First-principles data

* tetragonal CdPbAs2 (space group P-4m2, tetragonal), at 4 GPa: GGA-PBE (remark: doubtful) near-Fermi-level density of states (DOS, window half-width ≈ 0.2 eV) 0.132 states/eV per atom
* zinc-blende titanium monoantimonide: SCAN near-Fermi-level density of states (DOS, window half-width ≈ 0.2 eV) 1.236 states/eV per atom, average Fermi velocity 2.365 10⁵ m/s
* monoclinic Ag2PdSn (space group Pm, monoclinic), -1% (100) biaxial strain: LAK near-Fermi-level density of states (DOS, window half-width ≈ 0.2 eV) 0.332 states/eV per atom
* hexagonal NbMoS2Se2 (space group P-6m2, hexagonal): r²SCAN near-Fermi-level density of states (DOS, window half-width ≈ 0.2 eV) 0.479 states/eV per atom
* Ca2SnPBr3 (space group P4/mmm), +0.75% uniaxial strain along [100]: GGA-PBEsol near-Fermi-level density of states (DOS, window half-width ≈ 0.2 eV) 0.122 states/eV per atom, strain energy per atom 0.422 meV atom⁻¹, longitudinal stress in uniaxial tension (+) or compression (−) 0.644 GPa
* hexagonal MoReSe4 (space group P-6m2, hexagonal): GGA-PBE near-Fermi-level density of states (DOS, window half-width ≈ 0.2 eV) 0.545 states/eV per atom
* trigonal Ge2Si3C3Sn2 (space group P3m1, trigonal): DFT-LDA near-Fermi-level density of states (DOS, window half-width ≈ 0.2 eV) 0.208 states/eV per atom
* IrNiSi2 (space group Pmn21), +3% biaxial strain in the (001) plane: GGA-PBE near-Fermi-level density of states (DOS, window half-width ≈ 0.2 eV) 0.205 states/eV per atom, strain energy per atom 22.98 meV atom⁻¹, average in-plane stress (tensile positive) 8.727 GPa
* orthorhombic HfTiW2Mo2 (space group Imm2, orthorhombic), +2% (001) biaxial strain, out-of-plane dimension fixed: TPSS near-Fermi-level density of states (DOS, window half-width ≈ 0.2 eV) 0.498 states/eV per atom
* CsCl-type VFe, -1.5% (001) biaxial strain: r²SCAN (remark: doubtful) near-Fermi-level density of states (DOS, window half-width ≈ 0.2 eV) 0.891 states/eV per atom, average Fermi velocity 3.675 10⁵ m/s, spin polarization near the Fermi level 25.10 %, maximum local spin moment 2.316 Bohr magnetons, strain energy per atom 4.259 meV atom⁻¹, average in-plane stress (tensile positive) -3.486 GPa; vs observed: unstrained VFe (Pm-3m): ordered moment = 0.9 μB (for Fe, ordered alloy, sublattice average, slight atomic disorder, neutron diffraction)
* hexagonal cobalt(II) telluride (CoTe) (space group P63/mmc, hexagonal): r²SCAN near-Fermi-level density of states (DOS, window half-width ≈ 0.2 eV) 0.724 states/eV per atom, average Fermi velocity 3.603 10⁵ m/s
* SrCaRu2O6 (space group I-42m): GGA-PBEsol near-Fermi-level density of states (DOS, window half-width ≈ 0.2 eV) 0.547 states/eV per atom, spin polarization near the Fermi level -30.97 %, maximum local spin moment 1.206 Bohr magnetons
* hexagonal NiPd (space group P-6m2, hexagonal): r²SCAN near-Fermi-level density of states (DOS, window half-width ≈ 0.2 eV) 1.362 states/eV per atom, spin polarization near the Fermi level -80.73 %, maximum local spin moment 0.939 Bohr magnetons
* hexagonal ZrReS2Te2 (space group P-6m2, hexagonal), at 2 GPa: rev-vdW-DF2 near-Fermi-level density of states (DOS, window half-width ≈ 0.2 eV) 0.921 states/eV per atom
* MgCu2-type ZrZn2: GGA-PBE near-Fermi-level density of states (DOS, window half-width ≈ 0.2 eV) 1.304 states/eV per atom, Voigt–Reuss–Hill shear modulus 52.88 GPa, polycrystalline Young's modulus (Hill) 135.7 GPa, C11 173.3 GPa, C12 69.33 GPa, C44 53.48 GPa
* hcp aluminum (space group P63/mmc, hexagonal): GGA-PBEsol near-Fermi-level density of states (DOS, window half-width ≈ 0.2 eV) 0.426 states/eV per atom, average Fermi velocity 14.68 10⁵ m/s
* WC-type niobium nitride (space group P-6m2, hexagonal), -1% (0001) biaxial strain: GGA-PBE near-Fermi-level density of states (DOS, window half-width ≈ 0.2 eV) 0.107 states/eV per atom, strain energy per atom 5.404 meV atom⁻¹, average in-plane stress (tensile positive) -7.620 GPa
* AgCuBi2 (space group Immm): SCAN near-Fermi-level density of states (DOS, window half-width ≈ 0.2 eV) 0.398 states/eV per atom, average Fermi velocity 8.540 10⁵ m/s
* In4NAs3 (space group R3m), +2.4% biaxial strain in the (10-10) plane: DFT-LDA near-Fermi-level density of states (DOS, window half-width ≈ 0.2 eV) 0.119 states/eV per atom, strain energy per atom 9.425 meV atom⁻¹, average in-plane stress (tensile positive) 2.591 GPa
* hexagonal ScFeGe (space group P-62m, hexagonal): PW91 near-Fermi-level density of states (DOS, window half-width ≈ 0.2 eV) 1.054 states/eV per atom, spin polarization near the Fermi level -52.30 %, maximum local spin moment 1.606 Bohr magnetons; vs observed: ordered moment = 0.53 μB (for Fe, at 4 K, by neutron diffraction, on a single crystal)
* Ti2PtSe2Te4 (space group P3m1), -3% uniaxial strain along [11-20]: rev-vdW-DF2 near-Fermi-level density of states (DOS, window half-width ≈ 0.2 eV) 0.498 states/eV per atom, strain energy per atom 4.399 meV atom⁻¹, longitudinal stress in uniaxial tension (+) or compression (−) -1.944 GPa
* rhombohedral YTaO2S2 (space group R-3m, rhombohedral): GGA-PBEsol (remark: doubtful) near-Fermi-level density of states (DOS, window half-width ≈ 0.2 eV) 0.106 states/eV per atom
* cubic Pb2NbZrO6 (space group Fm-3m, cubic): GGA-PBE near-Fermi-level density of states (DOS, window half-width ≈ 0.2 eV) 0.405 states/eV per atom
* hexagonal IrRhPt6 (space group P-6m2, hexagonal), -3.6% (0001) biaxial strain, out-of-plane dimension fixed: r2SCAN+D3(BJ)+SOC near-Fermi-level density of states (DOS, window half-width ≈ 0.2 eV) 1.297 states/eV per atom
* VOCl, sheet: PW91 near-Fermi-level density of states (DOS, window half-width ≈ 0.2 eV) 0.814 states/eV per atom, spin polarization near the Fermi level 99.91 %, maximum local spin moment 1.834 Bohr magnetons
* monoclinic Ti4AlSi3 (space group Pm, monoclinic), -1.6% (010) biaxial strain: GGA-PBEsol near-Fermi-level density of states (DOS, window half-width ≈ 0.2 eV) 0.517 states/eV per atom, strain energy per atom 6.575 meV atom⁻¹, average in-plane stress (tensile positive) -4.317 GPa
* tetragonal W2MoC3Si3 (space group I4mm, tetragonal): MS2 near-Fermi-level density of states (DOS, window half-width ≈ 0.2 eV) 0.379 states/eV per atom
* cubic Cu2AgAl (space group Fm-3m, cubic): GGA-PBEsol near-Fermi-level density of states (DOS, window half-width ≈ 0.2 eV) 0.263 states/eV per atom, average Fermi velocity 12.53 10⁵ m/s, Voigt–Reuss–Hill shear modulus 24.22 GPa, polycrystalline Young's modulus (Hill) 68.66 GPa, C11 139.8 GPa, C12 138.4 GPa
* Pd2Au3Cu2Si3 (space group P2/m), +0.8% uniaxial strain along [010]: GGA-PBEsol (remark: doubtful: the k-mesh, or the interpolation on it, may be too coarse) near-Fermi-level density of states (DOS, window half-width ≈ 0.2 eV) 0.322 states/eV per atom
* monoclinic LaYRu4As4 (space group C2/m, monoclinic): GGA-PBE near-Fermi-level density of states (DOS, window half-width ≈ 0.2 eV) 0.439 states/eV per atom
* tetragonal W7Nb (space group P-4m2, tetragonal), +0.8% [100] uniaxial strain: GGA-PBEsol (remark: doubtful) near-Fermi-level density of states (DOS, window half-width ≈ 0.2 eV) 0.445 states/eV per atom
* tetragonal Fe5Co4Ni (space group P4/mmm, tetragonal), +1% (001) biaxial strain: RPBE near-Fermi-level density of states (DOS, window half-width ≈ 0.2 eV) 0.835 states/eV per atom, spin polarization near the Fermi level -67.71 %, maximum local spin moment 2.808 Bohr magnetons